Calculated properties

crystal & space group & system & theory & remark & result & measured \\
\hline
ZnSe & - & - & r²SCAN+rVV10 & doubtful: it includes the strain energy of another functional's geometry & E$_{form}$ -0.82 eV atom⁻¹ & formation enthalpy = -159.1 kJ/mol (298 K) \\
Pb$_{5}$SnS$_{4}$Se$_{2}$ & C2/m, #12 & - & rSCAN & - & computed smallest direct gap 0.504 eV & - \\
Na2Mn2PAs & P4mm & spins ferromagnetic & AM05 & - & density of electronic states g(E) within roughly 0.4 eV on either side of the Fermi level 0.606 states/eV per atom; degree of spin polarisation around E$_{F}$ -21.93 %; largest single-site spin moment (m$_{max}$) 1.520 μB & - \\
NbSeI$_{2}$ & - & two-dimensional (2D) nanosheet & r2SCAN & - & ionization energy 5.45 eV & - \\
TiNbCSi & R3m, #160 & - & r2SCAN & - & E$_{form}$ -0.63 eV atom⁻¹ & - \\
TaNb$_{4}$CN$_{4}$ & P3m1, #156 & - & MACE-MPA-0 (machine-learned potential) & - & E$_{form}$ -0.88 eV atom⁻¹ & - \\
low cristobalite (SiO$_{2}$) & - & biaxial ε$_{∥}$ = +2%, (110) plane & Tersoff (force field) & - & mean atomic volume 15.7 Å³ per atom & unstrained SiO2 (P41212): volume = 14.36 Å³/atom (301 K, diffraction) \\
AuCdSb & F-43m, #216 & - & PBE & - & lattice parameter along the a axis 6.675 Å; crystallographic density D$_{x}$ 9.630 g/cm³; mean nearest-neighbour (NN) spacing 2.890 Å; shortest bond length from Au to its first coordination sphere 2.890 Å; longest Au bond length in the first coordination shell 2.890 Å & - \\